In the lab, bulk SrS (rock salt, Fm-3m) shows a band gap of 4.3 eV (indirect). Calculations on rocksalt SrS(110) (6.3 Å thin film) with HSE06 yield a computed band-gap energy of 2.2 eV.
With HISS, we obtain for the (010) surface of Rh2Pd13 (space group P-1) (11.6 Å film) a computed band-gap energy of 0.0 eV.
With MS1, we obtain for ZrAu$_{2}$K$_{2}$S$_{4}$ (space group No. 21) a computed band-gap energy of 1.3 eV.
Calculations on CoMg$_{4}$ (space group No. 15) with LDA+SOC yield a computed band-gap energy of 0.0 eV.
With HSE06, we obtain for AuK$_{2}$Cs$_{3}$As$_{2}$ (space group No. 166) a computed band-gap energy of 1.6 eV.
Experimentally, bulk In2AuCa (Cmcm) has a band gap of 0 eV (metallic, no gap). With HISS+SOC, we obtain for In$_{2}$AuCa(001) (space group No. 63) (11.3 Å thin film) a computed band-gap energy of 0.0 eV.
With HISS, we obtain for Ni$_{5}$Ru$_{4}$V$_{4}$(101) (space group No. 87) (10.4 Å thin film) a computed band-gap energy of 0.0 eV.
With HSE06, we obtain for Pb$_{2}$Ru$_{2}$YLaSi$_{2}$ (space group No. 2) a computed band-gap energy of 0.0 eV.
Calculations on TaLuN$_{2}$O (space group No. 69) with HSE06 yield a computed band-gap energy of 1.7 eV.
With HSE06, we obtain for the (010) surface of CuGeNO (space group Pmc21) (20.2 Å film) a computed band-gap energy of 2.1 eV.
Calculations on a sheet of TiSnPtS6 (space group Cm) (1 layer) with HSE06 yield a computed band-gap energy of 1.8 eV.
With AM05, we obtain for Al$_{4}$Fe$_{3}$VMn$_{4}$Ti$_{4}$ (space group No. 215) (remark: doubtful) a computed band-gap energy of 0.0 eV.
With HSE06, we obtain for TiAg$_{3}$CuTe$_{4}$ (space group No. 23) a computed band-gap energy of 1.7 eV.
Calculations on VSnGe (space group P3212) with LDA yield a computed band-gap energy of 0.0 eV.
With PBEsol, we obtain for RhMoTaTi (space group No. 216) a computed band-gap energy of 0.0 eV.
Calculations on the (100) surface of Sn2Ge3SeTe4 (space group Imm2) (8.4 Å film) with HSE06 yield a computed band-gap energy of 0.7 eV.